Task: estimate the DFT-PBEsol result for Sc3S2 (space group R-3m).
Answer: elastic tensor component C$_{33}$ 154.8 GPa, elastic tensor component C$_{44}$ 51.72 GPa, Poisson's ratio (Voigt–Reuss–Hill average) 0.272, speed of sound (longitudinal, polycrystalline) 6.612 km s⁻¹, transverse sound velocity v$_{t}$ of the polycrystalline aggregate 3.702 km s⁻¹ and elastic-constant Debye temperature T$_{D}$ 460.8 K

Task: estimate the HISS result for Ca$_{3}$Pd$_{6}$Sn$_{2}$Pb (space group C2/m, #12).
Answer: density of electronic states g(E) within roughly 0.4 eV on either side of the Fermi level 0.379 states/eV per atom and mixing energy relative to CaPd$_{2}$Sn and CaPd$_{2}$Pb in the R-3m structure 2.135 meV/atom

Task: estimate the HSEsol result for PtMn (space group P4/mmm).
Answer: V/N 14.8 A^3/atom
Experiment gives it a volume of 14.66 Å³/atom (diffraction).

Q: What does DFT (r2SCAN) give for V$_{2}$GaC (space group P6$_{3}$/mmc, #194) (+2.4% axial strain in the [11-20] direction)?
A: The V/N is 11.9 A^3/atom.

Task: estimate the MACE-MPA-0 (machine-learned potential) result for Sn$_{2}$Pb$_{3}$Si$_{3}$ (space group Amm2, #38).
Answer: elastic-constant Debye temperature T$_{D}$ 133.4 K

Task: estimate the hybrid DFT (HSE06) result for tetragonal SrCuO$_{2}$ ((001) biaxial strain, ε$_{∥}$ = +1.6%, ε$_{⊥}$ = 0).
Answer: calculated bandgap energy 0.00 eV
Measurements on unstrained SrCuO2 (phase not stated) find an optical gap of 1.8 eV.

Q: What does PET-OMat-S (machine-learned potential) give for Sr$_{2}$CdP$_{2}$ (space group P3m1, #156)?
A: The elastic tensor component C$_{44}$ is 22.67 GPa, the Poisson's ratio (Voigt–Reuss–Hill average) is 0.240, the speed of sound (longitudinal, polycrystalline) is 3.941 km s⁻¹, the transverse sound velocity v$_{t}$ of the polycrystalline aggregate is 2.304 km s⁻¹ and the elastic-constant Debye temperature T$_{D}$ is 247.5 K.

Task: estimate the DFT (LDA) result for Nd$_{2}$Ir$_{3}$Pt (space group R-3m, #166).
Answer: magnetic moment 1.06 μ_B/atom